Computed values

When Ti2AgPdGa2 (space group #187) is calculated with DFT (r2SCAN), the volume is 15.7 Å^3/atom.

When ordered In0.5Al0.5N (space group #8) is calculated with hybrid DFT (HSE06), the calculated direct band gap is 2.337 eV. As measured, In0.5Al0.5N (alloy, wurtzite, P63mc) has an optical gap of 2.56 eV (film, sputtered on sapphire, degenerate n-type 10^20-10^21 cm-3, Burstein-Moss shifted).

We ran HSE03 on thortveitite-type cadmium pyrovanadate and found that its calculated E_gap is 3.65 eV.

When Sc3Al2GaN6 (space group #156) is calculated with rev-vdW-DF2, the mh* (harmonic average over directions) is 3.876 m0.

When Hf2RuSi2 (space group #71) is calculated with DFT-PBEsol, the volume is 16.0 Å^3/atom.

When Mo3Ni (space group #65) is calculated with DFT-PBEsol, the bulk modulus B is 267 GPa.

When cubic potassium tantalum oxide (uniaxial [111] strain of +1%) is calculated with DD-r²SCANH, the calculated direct band gap is 4.805 eV. In the lab, unstrained KTaO3 (Pm-3m) shows a smallest direct gap of 4.35 eV (single crystal, spectroscopic ellipsometry).

We ran hybrid DFT (HSE06) on Pb2ZrTiO6 (space group Cm) and found that its minimum first-shell coordination distance d_min of Ti is 1.809 angstrom and its longest Ti bond length in the first coordination shell is 1.962 angstrom.

We ran mTASK on Al4NP2As (space group #6) (remark: doubtful) and found that its mh* (harmonic average over directions) is 0.438 m0.

When In4GaBP6 (space group #21) is calculated with DFT (LDA), the calculated E_gap is 0.47 eV.

We ran DFT (LDA) on ordered Cs0.5K0.5HI2 (space group #97) (under 0.5 GPa pressure) and found that its min. optical phonon freq. at Γ (imag. as negative) is 15.26 cm^-1.

When InSbS3 (space group #12) (ε_biax = +0.5% in the (100) plane) is calculated with HSE06+D3(BJ), the min. optical phonon freq. at Γ (imag. as negative) is -32.34 cm^-1.

When ordered BaZn2Al0.5Ga0.5In (space group #38) is calculated with DFT (r2SCAN) (remark: without LO-TO splitting), the ω_max(Γ) is 215 cm^-1.

We ran DFT (r2SCAN) on Mg2HgGe (space group #225) and found that its volume is 19.8 Å^3/atom.

We ran DSH on CaMgS2 (space group P4/mmm) and found that its calculated E_gap is 3.74 eV.

We ran hybrid DFT (HSE06) on AgFeI4 (space group #82) (remark: not the ground state; doubtful: it includes the strain energy of another functional's geometry) and found that its enthalpy of formation is -0.52 eV atom⁻¹.

When strontium disulfide (space group #140) is calculated with DFT (r2SCAN), the volume is 24.1 Å^3/atom.

We ran r²SCAN+SOC on NbSiP (space group P4/nmm) and found that its enthalpy of formation is -0.72 eV atom⁻¹.

When Zn3In3As2PTe3 (space group #8) is calculated with DFT-PBEsol, the conduction-band effective mass is 0.03 m0.

We ran SevenNet-l3i5 (machine-learned potential) on RhPt3 (space group P4/mmm) and found that its volume is 15.5 Å^3/atom.

We ran HSEsol on La3AsS2 (space group #71) and found that its min. optical phonon freq. at Γ (imag. as negative) is 94.13 cm^-1.

When Pd5Al (space group #12) is calculated with PET-MAD-S 1.6 (machine-learned potential), the modulus of rigidity (Hill average) is 43.55 GPa, the Young's modulus (Voigt–Reuss–Hill average) is 120.3 GPa, the Poisson's ratio from the Hill-averaged bulk and shear moduli is 0.381, the longitudinal sound velocity vl (polycrystalline) is 4.628 km/s, the transverse elastic wave velocity in the polycrystal is 2.030 km/s and the θD from elastic constants is 278.9 K.

When LuFCl2 (space group #15) (under 12 GPa pressure) is calculated with DFT-PBEsol (remark: without LO-TO splitting), the ω_max(Γ) is 561 cm^-1.

When MgCN2 (space group R-3m) (-1% biaxial strain in the (0001) plane) is calculated with DFT (LDA), the strain energy is 1.277 meV/atom and the avg. in-plane stress (+ = tension) is -1.963 GPa.